Computed values

sodium telluride (P6_3/mmc) by MACE-MPA-0 (machine-learned potential) → ΔE_f -0.88 eV/atom; vs measured: Na2Te (Fm-3m): formation enthalpy = -1.186 eV/atom
BC2P (Pmm2) by DFT (PBEsol) → ΔE_f 0.19 eV/atom
rutile magnesium fluoride by PBE+D4 → ΔE_f -3.52 eV/atom; vs measured: formation enthalpy = -1124 kJ/mol (298 K, fluorine bomb calorimetry)
PbZnS2 (R-3m) by MACE-MPA-0 (machine-learned potential) → ΔE_f -0.46 eV/atom
Pb5S4Se (I-4m2) by DFT (PBEsol) → ΔE_f -0.30 eV/atom
Mn2NH (R-3m) by DFT (r2SCAN) (remark: doubtful) → ΔE_f -0.21 eV/atom
In2GaSb3 (I-4m2) by DFT (PBE) → ΔE_f -0.12 eV/atom
Ga4In3Sb7 (R3m) by DFT (r2SCAN) → ΔE_f -0.21 eV/atom
Hf3TiN2 (Amm2) by DFT (PBEsol) → ΔE_f -1.41 eV/atom
AuAg2In (P3m1) by DFT (PBE) → ΔE_f 0.01 eV/atom
cesium chromium trichloride (C2/m) by MACE-MPA-0 (machine-learned potential) (remark: not the ground state) → ΔE_f -1.52 eV/atom
WMoS2Se2 (P-6m2) by DFT (PBE) (remark: doubtful: it includes the strain energy of another functional's geometry) → ΔE_f -0.71 eV/atom
hafnium silicate (P2) by DFT (PBE) (remark: doubtful) → ΔE_f -3.06 eV/atom; vs measured: HfSiO4 (hafnon (zircon structure), I41/amd): formation enthalpy = -2050.6 kJ/mol, or -3.5422 eV/atom (298 K, drop solution calorimetry)
Ga5InAs6 (P3m1) by rSCAN → ΔE_f -0.43 eV/atom
Mo4AlSe8 (F-43m), started as F-43m by DFT (PBE) → ΔE_f -0.63 eV/atom
MoPtMn2 (F-43m) by DFT (PBEsol) → ΔE_f 0.15 eV/atom
LaZrFe4Si4 (C2/m) by SevenNet-0 (machine-learned potential) → ΔE_f -0.66 eV/atom
w-boron nitride (P6_3mc) by vdW-DF-cx (remark: doubtful: it includes the strain energy of another functional's geometry) → ΔE_f -1.37 eV/atom; vs measured: formation enthalpy = -263.2 kJ/mol (powder, 298.15 K, fluorine bomb calorimetry)
NbSiC2 (Pm) by DFT (PBE) → ΔE_f 0.08 eV/atom
SnGe6Si3 (Cm) by r2SCAN+rVV10 (remark: doubtful: it includes the strain energy of another functional's geometry) → ΔE_f 0.04 eV/atom
HfTi2N3 (P-3m1) by SCAN → ΔE_f -1.96 eV/atom
cesium silver indium bromide (P4/mmm) by PET-OMat-S (machine-learned potential) → ΔE_f -1.26 eV/atom
CdZn2STe2 (Cm) by optB88-vdW (remark: doubtful: it includes the strain energy of another functional's geometry) → ΔE_f -0.54 eV/atom
GaAlNSb (Pmm2) by revPBE (remark: doubtful: it includes the strain energy of another functional's geometry) → ΔE_f -0.13 eV/atom
GeIn3SbS7 (P3m1) by PET-OMat-S (machine-learned potential) (remark: doubtful: it includes the strain energy of another functional's geometry) → ΔE_f -0.40 eV/atom
Zr4GeSb7 (Pm) by PET-MAD-S 1.6 (machine-learned potential) → ΔE_f -0.63 eV/atom
W3SeO12 (Pmm2) by DFT (PBE) → ΔE_f -1.61 eV/atom
CoCuTe4 (P2_1/c) by DFT (PBEsol) → ΔE_f -0.16 eV/atom
Hf3S4Se2 (P-3m1), P-3m1 order with 33% unlike pairs by vdW-DF-cx (remark: doubtful: it includes the strain energy of another functional's geometry) → ΔE_f -1.61 eV/atom
MgPb2S3 (Pmn2_1) by DFT (PBE) (remark: doubtful: it includes the strain energy of another functional's geometry) → ΔE_f -0.79 eV/atom
TaCoAl2 (Fmmm) by PET-OMat-S (machine-learned potential) → ΔE_f -0.09 eV/atom
CuBiSbCl (P3m1) by revPBE+D3 (remark: doubtful: it includes the strain energy of another functional's geometry) → ΔE_f -0.10 eV/atom